Simulation summary

rev-vdW-DF2 run on zinc-blende GaSb finished: volume = 30.2 Å^3/atom
MACE-MPA-0 (machine-learned potential) run on trigonal intermetallic CoIrAgCu in P3m1, No. 156 finished: wavenumber of the lowest-lying optical phonon at the Brillouin zone centre (negative if imaginary) = 47.37 cm^-1
DFT (LDA) run on NiAs-type MoN, +1.2% uniaxial strain along [0001] finished: volume = 9.8 Å^3/atom [measured: unstrained MoN (P63mc): volume 10.01 Å³/atom (diffraction)]
HSE06@PBE run on trigonal ordered Cd₀.₅Zn₀.₅S in P3m1, No. 156, +4.5% biaxial strain in the (11-20) plane finished: calculated energy gap = 1.87 eV
LAK run on orthorhombic intermetallic MgAg₂ in Cmcm, No. 63 (remark: doubtful: it includes the strain energy of another functional's geometry) finished: ΔE relative to C2/m = -20.58 meV/atom
DFT-HSE06 run on tetragonal PbTiO₃ finished: calculated smallest valence-to-conduction band gap at the same k-point = 3.906 eV
MACE-MPA-0+D3(BJ) (machine-learned potential) run on trigonal lanthanum indium telluride LaInTe₃ in P3m1, No. 156 finished: K_0 = 33 GPa
BLYP run on Sr2Ti2P2OF2 in I4/mmm finished: calculated energy gap = 0.00 eV
SevenNet-0 (machine-learned potential) run on AlIn3O6 in R3 finished: volume = 12.0 Å^3/atom
DFT-PBEsol run on rhombohedral cadmium tin sulfide CdSnS₂ in R3̄m, No. 166 finished: K_0 = 72 GPa
PET-MAD-S 1.6 (machine-learned potential) run on YInN2 in R-3m finished: E_f = -1.01 eV per atom
PBE+U run on rhombohedral PtB₂CrO₆ in R3̄, No. 148 finished: magnetic moment = 0.00 μB per atom